{"formula": "zincblende BP", "xc": "LAK", "shear modulus (Hill average) [GPa]": 181.9, "Young's modulus (Hill average) [GPa]": 400.9, "elastic constant C11 [GPa]": 370.7, "elastic constant C12 [GPa]": 66.52, "elastic constant C44 [GPa]": 204.9, "expt.": "shear modulus = 136 GPa, Young's modulus = 324 GPa, C11 = 315 GPa (zincblende), C12 = 100 GPa (zincblende, 298 K, Brillouin scattering), C44 = 160 GPa (zincblende, 298 K, Brillouin scattering)"}
{"formula": "Ge2NbO6Sc", "sg": "Amm2, No. 38", "xc": "MACE-MPA-0 (machine-learned potential)", "shear modulus (Hill average) [GPa]": 24.02, "Young's modulus (Hill average) [GPa]": 65.23}
{"formula": "Hf2MoN4Zr", "sg": "P2/m, No. 10", "xc": "PET-OMat-S (machine-learned potential)", "shear modulus (Hill average) [GPa]": 118.8, "Young's modulus (Hill average) [GPa]": 309.5, "Poisson's ratio (Hill average)": 0.303, "longitudinal speed of sound in a polycrystal [km/s]": 6.205, "transverse speed of sound in a polycrystal [km/s]": 3.299, "elastic Debye temperature [K]": 487.4}
{"formula": "ordered Sc0.6Al0.4N", "sg": "C2/m, No. 12", "xc": "MACE-MPA-0 (machine-learned potential)", "shear modulus (Hill average) [GPa]": 138.0, "Young's modulus (Hill average) [GPa]": 341.4}
{"formula": "Cd4Mg2S5Te", "sg": "P3m1, No. 156", "xc": "PET-MAD-S 1.6+D3(BJ) (machine-learned potential)", "shear modulus (Hill average) [GPa]": 16.49, "Young's modulus (Hill average) [GPa]": 45.07, "elastic constant C11 [GPa]": 83.63, "elastic constant C12 [GPa]": 45.49, "elastic constant C13 [GPa]": 39.08, "elastic constant C33 [GPa]": 92.76}
{"formula": "GeN8Si4Ti", "sg": "I-4, No. 82", "xc": "GFN1-xTB (tight binding)", "shear modulus (Hill average) [GPa]": 76.80, "Young's modulus (Hill average) [GPa]": 202.0, "elastic constant C11 [GPa]": 253.1, "elastic constant C12 [GPa]": 153.3, "elastic constant C13 [GPa]": 143.3}
{"formula": "AlNb6P", "sg": "Pm-3, No. 200", "xc": "PET-OMAD-S (machine-learned potential)", "shear modulus (Hill average) [GPa]": 65.06, "Young's modulus (Hill average) [GPa]": 171.2, "elastic constant C11 [GPa]": 266.8, "elastic constant C12 [GPa]": 98.73, "elastic constant C44 [GPa]": 54.77, "Poisson's ratio (Hill average)": 0.316}
{"formula": "Cd2Dy4FeLi", "sg": "R-3m, No. 166", "xc": "SevenNet-l3i5 (machine-learned potential)", "shear modulus (Hill average) [GPa]": 11.02, "Young's modulus (Hill average) [GPa]": 30.46, "elastic constant C11 [GPa]": 59.74, "elastic constant C12 [GPa]": 43.80, "elastic constant C13 [GPa]": 26.35, "elastic constant C33 [GPa]": 76.21}
{"formula": "H2Na5P6Sb5", "sg": "Cm, No. 8", "xc": "PET-OMat-S (machine-learned potential)", "shear modulus (Hill average) [GPa]": 12.12, "Young's modulus (Hill average) [GPa]": 30.60, "Poisson's ratio (Hill average)": 0.262, "longitudinal speed of sound in a polycrystal [km/s]": 3.257, "transverse speed of sound in a polycrystal [km/s]": 1.849, "elastic Debye temperature [K]": 213.0}
{"formula": "Al2As3In", "sg": "P3m1, No. 156", "case": "on the lattice of InAl2Sb3", "xc": "GGA-PBEsol", "shear modulus (Hill average) [GPa]": 25.41, "Young's modulus (Hill average) [GPa]": 51.81, "elastic constant C11 [GPa]": 52.77, "elastic constant C12 [GPa]": 2.02, "elastic constant C13 [GPa]": -1.30, "elastic constant C33 [GPa]": 57.26}
{"formula": "t-Te", "xc": "r2SCAN+rVV10", "shear modulus (Hill average) [GPa]": 16.07, "Young's modulus (Hill average) [GPa]": 39.35, "elastic constant C11 [GPa]": 32.71, "elastic constant C12 [GPa]": 8.11, "elastic constant C13 [GPa]": 23.07, "expt.": "shear modulus = 15.7 GPa (A8), Young's modulus = 43 GPa (trigonal), C11 = 32.7 GPa (trigonal, single crystal, constant electric field), C12 = 8.45 GPa (single crystal), C13 = 24.5 GPa (single crystal)"}
{"formula": "GaP", "sg": "R-3m", "xc": "PET-OMat-S+D3(BJ) (machine-learned potential)", "shear modulus (Hill average) [GPa]": 48.14, "Young's modulus (Hill average) [GPa]": 118.8, "elastic constant C11 [GPa]": 142.6, "elastic constant C12 [GPa]": 41.95, "elastic constant C13 [GPa]": 30.61, "elastic constant C33 [GPa]": 178.9, "expt.": "GaP (zincblende, F-43m): shear modulus = 58 GPa (isotropic polycrystal average), Young's modulus = 142.9 GPa (isotropic polycrystal average)"}
{"formula": "VTi2C2N", "sg": "P-3m1", "xc": "PET-OMAD-S (machine-learned potential)", "shear modulus (Hill average) [GPa]": 181.6, "Young's modulus (Hill average) [GPa]": 446.8, "elastic constant C11 [GPa]": 503.9, "elastic constant C12 [GPa]": 151.5, "elastic constant C13 [GPa]": 173.7, "elastic constant C33 [GPa]": 482.0}
{"formula": "Hf2N5Nb2Ti", "sg": "R3m, No. 160", "xc": "PET-OMat-S (machine-learned potential)", "shear modulus (Hill average) [GPa]": 120.5, "Young's modulus (Hill average) [GPa]": 313.5, "elastic constant C11 [GPa]": 405.2, "elastic constant C12 [GPa]": 166.2, "elastic constant C13 [GPa]": 210.8, "elastic constant C33 [GPa]": 370.7}
{"formula": "Al5BiSb4", "sg": "R3m, No. 160", "xc": "PET-OMat-S+D3(BJ) (machine-learned potential)", "shear modulus (Hill average) [GPa]": 27.21, "Young's modulus (Hill average) [GPa]": 69.43, "elastic constant C11 [GPa]": 93.23, "elastic constant C12 [GPa]": 33.87, "elastic constant C13 [GPa]": 27.76, "elastic constant C33 [GPa]": 99.91}
{"formula": "Hg5S2Se2Te", "sg": "R3m, No. 160", "xc": "PET-OMat-S+D3(BJ) (machine-learned potential)", "shear modulus (Hill average) [GPa]": 12.19, "Young's modulus (Hill average) [GPa]": 33.67, "elastic constant C11 [GPa]": 62.51, "elastic constant C12 [GPa]": 38.08, "elastic constant C13 [GPa]": 36.32, "elastic constant C33 [GPa]": 78.90}
{"formula": "AlGa2N3", "sg": "I-4m2, No. 119", "xc": "MACE-MPA-0 (machine-learned potential)", "shear modulus (Hill average) [GPa]": 100.6, "Young's modulus (Hill average) [GPa]": 249.8, "elastic constant C11 [GPa]": 328.9, "elastic constant C12 [GPa]": 27.14, "elastic constant C13 [GPa]": 125.8, "elastic constant C33 [GPa]": 234.1}
{"formula": "Cu2HgZr", "sg": "Fm-3m, No. 225", "xc": "MACE-MPA-0 (machine-learned potential)", "shear modulus (Hill average) [GPa]": 48.42, "Young's modulus (Hill average) [GPa]": 128.0, "elastic constant C11 [GPa]": 150.6, "elastic constant C12 [GPa]": 104.6, "elastic constant C44 [GPa]": 79.26, "Poisson's ratio (Hill average)": 0.322}
{"formula": "Si4VW", "sg": "C2/m, No. 12", "xc": "PET-MAD-S 1.6 (machine-learned potential)", "shear modulus (Hill average) [GPa]": 169.6, "Young's modulus (Hill average) [GPa]": 395.1}
{"formula": "Al2AsBi", "sg": "P3m1, No. 156", "case": "on the lattice of Al2AsSb", "xc": "PET-MAD-S 1.6 (machine-learned potential)", "shear modulus (Hill average) [GPa]": 29.28, "Young's modulus (Hill average) [GPa]": 76.35, "elastic constant C11 [GPa]": 103.5, "elastic constant C12 [GPa]": 48.03, "elastic constant C13 [GPa]": 36.61, "elastic constant C33 [GPa]": 135.2}
{"formula": "Ge2O8SiW", "sg": "C2, No. 5", "xc": "PET-OMat-S (machine-learned potential)", "shear modulus (Hill average) [GPa]": 17.02, "Young's modulus (Hill average) [GPa]": 33.14, "Poisson's ratio (Hill average)": -0.026, "longitudinal speed of sound in a polycrystal [km/s]": 2.926, "transverse speed of sound in a polycrystal [km/s]": 2.096, "elastic Debye temperature [K]": 260.9}
{"formula": "Al2CoCuRu2", "sg": "P4/mmm, No. 123", "xc": "SevenNet-0 (machine-learned potential)", "shear modulus (Hill average) [GPa]": 53.87, "Young's modulus (Hill average) [GPa]": 149.0, "elastic constant C11 [GPa]": 235.3, "elastic constant C12 [GPa]": 185.4, "elastic constant C13 [GPa]": 203.7, "elastic constant C33 [GPa]": 277.4}
{"formula": "ordered ZnSe0.5Te0.5", "sg": "P3m1, No. 156", "xc": "GGA-PBEsol", "shear modulus (Hill average) [GPa]": 25.16, "Young's modulus (Hill average) [GPa]": 65.66, "elastic constant C11 [GPa]": 91.23, "elastic constant C12 [GPa]": 41.64, "elastic constant C13 [GPa]": 32.38}
{"formula": "ordered Si0.5Ge0.5", "sg": "P3m1, No. 156", "xc": "Tersoff (force field)", "shear modulus (Hill average) [GPa]": 56.43, "Young's modulus (Hill average) [GPa]": 139.0, "elastic constant C11 [GPa]": 165.9, "elastic constant C12 [GPa]": 53.30, "elastic constant C13 [GPa]": 40.33, "elastic constant C33 [GPa]": 176.9}
{"formula": "As2B3Sb", "sg": "Imm2, No. 44", "case": "on the lattice of B3P2Sb", "xc": "GGA-PBE", "shear modulus (Hill average) [GPa]": 125.1, "Young's modulus (Hill average) [GPa]": 307.4, "Poisson's ratio (Hill average)": 0.228, "longitudinal speed of sound in a polycrystal [km/s]": 7.594, "transverse speed of sound in a polycrystal [km/s]": 4.506}
{"formula": "Sc3AlN4", "sg": "Pmmm", "xc": "PET-OMat-S (machine-learned potential)", "shear modulus (Hill average) [GPa]": 149.2, "Young's modulus (Hill average) [GPa]": 360.3, "Poisson's ratio (Hill average)": 0.207, "longitudinal speed of sound in a polycrystal [km/s]": 9.847, "transverse speed of sound in a polycrystal [km/s]": 5.983, "elastic Debye temperature [K]": 889.0}
{"formula": "hexagonal diamond Sn", "sg": "P63/mmc, No. 194", "xc": "GGA-PBEsol", "shear modulus (Hill average) [GPa]": 23.39, "Young's modulus (Hill average) [GPa]": 59.42, "elastic constant C11 [GPa]": 77.48, "elastic constant C12 [GPa]": 29.68, "elastic constant C13 [GPa]": 20.77, "elastic constant C33 [GPa]": 90.35, "expt.": "Sn (I41/amd): Young's modulus = 55 GPa (298 K); Sn (body-centred tetragonal, I41/amd): shear modulus = 19 GPa"}
{"formula": "Be4AgZn", "sg": "F-43m", "xc": "PET-OMat-S (machine-learned potential)", "shear modulus (Hill average) [GPa]": 89.60, "Young's modulus (Hill average) [GPa]": 215.2, "elastic constant C11 [GPa]": 245.0, "elastic constant C12 [GPa]": 57.23, "elastic constant C44 [GPa]": 86.85}
{"formula": "Cd4S2SeTe", "sg": "P3m1", "xc": "Stillinger-Weber (force field)", "shear modulus (Hill average) [GPa]": 30.42, "Young's modulus (Hill average) [GPa]": 76.63, "elastic constant C11 [GPa]": 92.91, "elastic constant C12 [GPa]": 33.27, "elastic constant C13 [GPa]": 30.71, "elastic constant C33 [GPa]": 102.7}
{"formula": "Gd2SeTe", "sg": "R-3m", "xc": "SevenNet-l3i5 (machine-learned potential)", "shear modulus (Hill average) [GPa]": 21.94, "Young's modulus (Hill average) [GPa]": 58.63, "Poisson's ratio (Hill average)": 0.336, "longitudinal speed of sound in a polycrystal [km/s]": 3.371, "transverse speed of sound in a polycrystal [km/s]": 1.674, "elastic Debye temperature [K]": 185.0}
{"formula": "Ga2NP", "sg": "Pmc21, No. 26", "xc": "GGA-PBE", "shear modulus (Hill average) [GPa]": 66.10, "Young's modulus (Hill average) [GPa]": 164.8, "Poisson's ratio (Hill average)": 0.246, "Vickers hardness (empirical estimate) [GPa]": 9.981, "longitudinal speed of sound in a polycrystal [km/s]": 6.383, "transverse speed of sound in a polycrystal [km/s]": 3.704}
{"formula": "ordered InP0.5As0.5", "sg": "Pmn21, No. 31", "xc": "r²SCAN", "shear modulus (Hill average) [GPa]": 31.83, "Young's modulus (Hill average) [GPa]": 81.73, "Poisson's ratio (Hill average)": 0.284, "Vickers hardness (empirical estimate) [GPa]": 4.807, "longitudinal speed of sound in a polycrystal [km/s]": 4.526}